First-principles data

crystal  space group  system  method  remark  result  experiment
Cs₂NaGdHF₅  Amm2  -  DFT (r2SCAN)  -  compression modulus 33 GPa  -
K₂CaHgF₆  R3  -  hybrid DFT (HSE06)  -  calculated lowest direct bandgap 5.24 eV; calculated band gap including spin-orbit coupling 5.11 eV  -
NbCuAg  Cmme  -  DFT (r2SCAN)  -  ΔE_f 0.07 eV/atom  -
Rb₂CrSe₃  C2/m  (010)-oriented surface  r2SCAN+rVV10  -  surface formation energy 0.26 J/m2  -
MgBeGaF₇  P2₁3  -  hybrid DFT (HSE06)  -  magnetic moment per atom 0.00 Bohr magnetons per atom  -
KSc₂Ta₇C₉  P4/mmm  -  DFT (r2SCAN)  -  density 10.23 g cm⁻³; energy above the convex hull of competing phases 192 meV atom⁻¹; atomization energy per atom 7.57 eV/atom; electronic density of states at the Fermi level N(E_F) 0.27 per eV per atom  -
cadmium chloride hydroxide  P-3m1  -  HSE06+D3  -  ΔE_f -1.15 eV/atom  Cd(OH)Cl (P63mc): formation enthalpy -498 kJ/mol (powder, 298 K, observed value from the National Bureau of Standards thermochemical tables)
Ti₇AlBi₂O₂  I4/mmm  -  DFT (r2SCAN)  -  density 6.83 g cm⁻³; atomization energy per atom 4.96 eV/atom; electronic density of states at the Fermi level N(E_F) 0.587 per eV per atom  -
Al2C  P63/mmc  interstitial H  a hydrogen-like model (on r2SCAN's band mass)  a hydrogen-like estimate  donor ionisation energy (E_C − E_D) 0.01 eV; depth of the defect's deepest level from the nearer band edge 0.01 eV  -
Sc₄ZrC₄  I4/m  -  DFT (r2SCAN)  -  compression modulus 125 GPa  -
CuAsS₂  R-3  -  r2SCAN+rVV10  -  density 4.18 g cm⁻³; energy above the convex hull of competing phases 109 meV atom⁻¹; atomization energy per atom 3.50 eV/atom  -
PbCd2Br6  R-3m  -  a hybrid's calculation of manganese's light (HSE06 ΔSCF on r2SCAN+U's structure, scaled to measurement)  -  emission energy E_em of Mn²⁺ 1.94 eV  -